Calculated properties

Formula, Space group, Case, Method, Result, expt.
Rh2Ag, P-3m1, -, PET-OMat-S (machine-learned potential), formation energy per atom 0.2 eV/atom, -
VFe4AlSi2, R3m, R3m order with 25% unlike pairs, MACE-MPA-0 (machine-learned potential), mean atomic volume 11 Å3/atom, -
CdGeI4, "C2/m, #12", under an applied pressure of 8 GPa, r²SCAN+rVV10, mean atomic volume 29 Å3/atom, -
Hf4MoS8Te2, "P3m1, #156", -, r²SCAN+rVV10, elastic tensor component C33 38.98 GPa; elastic tensor component C44 11.16 GPa; Poisson's ratio νH in the Hill approximation 0.217, -
Mo6SnGe, "P4/mmm, #123", -, DFT-PBEsol, DOS within ~0.2 eV of EF 0.956 states/eV per atom, -
CrPt12Zn3, "P4/mmm, #123", "biaxial ε∥ = -1.5%, (001) plane", DFT-HSE06, DOS within ~0.4 eV of EF 0.585 states/eV per atom; electron spin polarization in an energy window around EF 4.64 %; largest local magnetic moment (spin contribution) 3.083 μB; strain-induced change in total energy 5.783 meV per atom; half-trace of the in-plane stress tensor (compression negative) -4.590 GPa, -
Co2Au3In2Bi, "Pmm2, #25", -, MGGAC, magnetization M 0.4 μB per atom, -
LiAgScAlSe4, Aem2, -, PBE0, calculated band gap 2.3 eV, -
B2 VRu, -, uniaxially strained by -1.2% along [111], AM05, mean atomic volume 13 Å3/atom, unstrained VRu (Pm-3m): volume 13.37 Å³/atom (diffraction)
WTa6, "I4/mmm, #139", -, EAM (force field), bulk elastic modulus 204 GPa, -
NaLi3O4, P1, P1 order, SevenNet-0+D3(BJ) (machine-learned potential), arithmetic mean of the Voigt and Reuss shear moduli 24.46 GPa; Hill Young's modulus EH 64.61 GPa; Γ-point frequency of the computational cell's topmost phonon branch 907.5 cm-1; Poisson's ratio νH in the Hill approximation 0.321; polycrystalline longitudinal elastic wave velocity vl 6.415 km s⁻¹; polycrystalline shear wave velocity 3.295 km s⁻¹, -
Ag6Sn, "R-3m, #166", -, DFT-HSE06, calculated band gap 0.0 eV, -
Ru7Ag, "Fmm2, #42", -, mBEEF, calculated band gap 0.0 eV, -
Ti2RuNiBi2, "I-42d, #122", "biaxial ε∥ = +1.6%, (001) plane", r²SCAN+SOC, CBM effective mass 0.99 m_0, -
Fe5CoPd2Ni2, "P4/mmm, #123", "biaxial ε∥ = -2%, (001) plane", HISS, DOS within ~0.2 eV of EF 0.381 states/eV per atom; electron spin polarization in an energy window around EF -51.85 %; largest local magnetic moment (spin contribution) 3.369 μB, -
Tl2MgH4, I4/mmm, -, DFT-HSE06, formation energy per atom 0.2 eV/atom, -